## CaCrO<sub>3</sub> (space group No. 221)
PBEsol results
remark: not the ground state
density of states within about 0.2 eV of the Fermi level: 0.734 states/eV per atom
spin polarisation near the Fermi level: 69.63 %
largest spin moment on one atom: 1.168 μB
observed: CaCrO3 (perovskite, Pnma): ordered moment = 1.2 μB (for Cr, quoted experimental value)

## Co4Ni3 (space group I4/mmm)
LDA results
net magnetic moment: 1.17 μB/atom

## GaAl2N2As (space group P3m1), -0.75% biaxial strain in the (10-10) plane
N12 results
density of states within about 0.4 eV of the Fermi level: 0.166 states/eV per atom

## ZrTiSe<sub>4</sub> (space group No. 10)
rVV10 results
volume: 24.2 Å³/atom
observed: volume = 23.13 Å³/atom (diffraction)